Computed values

Ga₂PSb (space group #156); DFT-PBE; density of states N(E) averaged over approximately EF ± 0.4 eV 0.080 states/eV per atom
GaScN₂ (space group #166), silicon substitutional on nitrogen (Si_N), 25% Si doping; DFT-r2SCAN; computed occupied-unoccupied gap 0.000 eV
Be3ZnSTeSe2 (space group Cm), (010) surface, 3.8 Å film; DFT-PBE; VBM depth below vacuum 5.54 eV
GeBrI (space group P3m1), sheet, 2 layers; DFT-r2SCAN (remark: doubtful); CBM depth below vacuum 3.54 eV
Zr₄HfC₂N₃ (space group #8); AM05; density of states N(E) averaged over approximately EF ± 0.4 eV 0.256 states/eV per atom
Pd₃Ca₂Ge (space group #166), neutral vacancy on the germanium sublattice (V_Ge), supercell of 24 atoms; DFT-PBEsol; density of states N(E) averaged over approximately EF ± 0.4 eV 0.383 states/eV per atom
SnCdS₂ (space group #160), two-dimensional crystal, 2-layer-thick film; r²SCAN+D3(BJ); cleaving energy 0.34 J/m²
alpha-GeSe (space group #62), two-dimensional crystal, 2-layer-thick film; HSE06@PBE; computed bandgap energy 1.50 eV; vs experiment: GeSe (Pnma): band gap = 1.26 eV (nanostructure, 4 layers, diffuse reflectance)